GeSiC2 [Ama2], (100) surface, 13.2 Å film by r2SCAN → D(E) averaged from about 0.2 eV below to about 0.2 eV above EF 0.222 states/eV per atom
Pt5Ge [C2/m], neutral V(Pt) defect (next to 1 Ge and 11 Pt), periodic cell with 36 atoms by r2SCAN → D(E) averaged from about 0.4 eV below to about 0.4 eV above EF 0.740 states/eV per atom
HfTaSi, (001) film, ~7 Å thick, indexed on the ordered crystal's axes, outermost Hf replaced by Nb by PBEsol → WF 3.91 eV
CaAl4 [I4/mmm], (100) facet, 4.3 Å slab by PBEsol+D3 → WF 3.92 eV
Cd6STe5 [P3m1], Bi(Te) defect (site 1 of 5), substituted fraction x = 1/15 by PBEsol (remark: doubtful: the moment doesn't fit the electron count, so bands are partly filled on this k-mesh) → net spin magnetization integrated over the cell 0.556 Bohr magnetons, maximum local spin moment 0.117 Bohr magnetons
Pb2SnS2Te [P-3m1], neutral Te(S) defect, relative to the pure elements, supercell of 24 atoms by MACE-MPA-0 (machine-learned potential) → E_f 0.35 eV
Cr4Al [I4/m], (110) surface, 13.6 Å film by r2SCAN → D(E) averaged from about 0.2 eV below to about 0.2 eV above EF 0.583 states/eV per atom
La4PtSeTeS [Imma] by rMS-RPBEl (remark: doubtful: it includes the strain energy of another functional's geometry) → heat of formation -1.62 eV atom⁻¹
BaAg2GaGe [P4/nmm], neutral V(Ga) defect, relative to the pure elements, supercell of 30 atoms by PBEsol → E_f 1.06 eV
NbRh [P4/mmm], Pb(Nb) defect, substituted fraction x = 1/16 by r2SCAN → a-axis length 2.862 angstrom, c-axis length 3.851 angstrom, mean distance between the dopant and its 12 nearest neighbours 2.867 angstrom, ΔV/V (per-atom volumes) 0.880 %
InSbSe3 [Cmc21], sheet, 2 ML by r2SCAN+D3(BJ) → directional harmonic mean hole mass ⟨1/mh*⟩⁻¹ 0.327 m₀
HfTa2Te6 [C2/m], sheet, 1L by HSE06+D3(BJ) (remark: doubtful: it includes the strain energy of another functional's geometry) → heat of formation -0.35 eV atom⁻¹
ordered PbS0.2Te0.8 [C2/m] by MGGAC → calculated largest spacing between adjacent energy levels near the Fermi level 1.150 eV, calculated HOMO-LUMO energy gap ΔEHL 1.150 eV
Pd4Ag [Immm], (001) facet, 6.9 Å slab by EAM (force field) → surface energy 1.90 J/m^2
Sr2RhAuN [P4/mmm], O substituting for N, 1 in 6 by v2-sregTM → D(E) averaged from about 0.4 eV below to about 0.4 eV above EF 0.396 states/eV per atom
BeAg2SnS4 [I-4], (100) surface, 5.6 Å film by HISS (remark: doubtful: it includes the strain energy of another functional's geometry) → surface energy 0.64 J/m^2
Tl2SeI4 [I4/mmm], (101) facet, 5.9 Å slab by LDA → valence band maximum below the vacuum level 5.47 eV
Zr2ZnN [Cmcm], (001) facet, 4.4 Å slab by PBEsol → D(E) averaged from about 0.2 eV below to about 0.2 eV above EF 0.678 states/eV per atom
V5GaB2 [I4/mcm], neutral H(i) defect, periodic cell with 32 atoms by r2SCAN → D(E) averaged from about 0.4 eV below to about 0.4 eV above EF 0.523 states/eV per atom
Na16Ba6N [Im-3m], neutral Ba(Na) defect (6-fold site), periodic cell with 46 atoms by PBEsol → D(E) averaged from about 0.4 eV below to about 0.4 eV above EF 0.819 states/eV per atom
Y5ZrN6 [C2/m] by PBEsol → heat of formation -1.89 eV atom⁻¹
K2RbTlCd2Si2S8 [P222] by HSE06 → directional harmonic mean hole mass ⟨1/mh*⟩⁻¹ 1.725 m₀
LaSc3Al4O12 [Im-3m] by r2SCAN (remark: doubtful: the cell and its end members may not have kept one structure) → excess enthalpy over a mechanical mixture of Pm-3m LaAlO3 and Pm-3m ScAlO3 11.98 meV atom⁻¹
CaTa2O6 [C2/m] by PBEsol → cell volume per atom 13.7 Å3/atom [measured: CaTa2O6 (Pnma): volume = 12.41 Å³/atom (diffraction)]
ordered GaP0.2As0.6Sb0.2 [Imm2], (010) facet, 8.1 Å slab by HSE06 → valence band maximum below the vacuum level 5.10 eV
V2RhC [P63/mmc], (11-20) surface, 5.7 Å film by PBEsol → surface energy 3.23 J/m^2
Ag3AsO4 [P-1] by HSE06 (remark: doubtful) → calculated largest spacing between adjacent energy levels near the Fermi level 1.281 eV, calculated HOMO-LUMO energy gap ΔEHL 1.281 eV [measured: Ag3AsO4 (P-43n): optical gap = 1.55 eV (from a Tauc plot for direct transitions, at an unstated temperature, by diffuse reflectance, on a powder)]
YZn2Ga2 [I4/mmm], (100) facet, 12.1 Å slab by PBEsol → WF 4.16 eV
Bi2Te3-type In2Te3, Ge(In) defect, substituted fraction x = 1/14 by r2SCAN+D3(BJ) → substitution energy 0.80 eV
Be2Zn3SSe4 [Cm], (010) surface, 3.8 Å film by r2SCAN → valence band maximum below the vacuum level 6.34 eV
ordered In0.5Ga0.25Al0.25P [Amm2], S(P) defect (next to 2 Ga and 2 In), substituted fraction x = 1/24 by HSE06 → calculated largest spacing between adjacent energy levels near the Fermi level 1.703 eV, calculated HOMO-LUMO energy gap ΔEHL 0.000 eV [measured: undoped In0.5Ga0.25Al0.25P (alloy, F-43m): band gap = 2.25 eV (disordered alloy, at direct-indirect crossover composition)]
GeSiC [P1], As substituting for Ge (site 3 of 4), 1 in 8 by PBEsol → D(E) averaged from about 0.4 eV below to about 0.4 eV above EF 0.186 states/eV per atom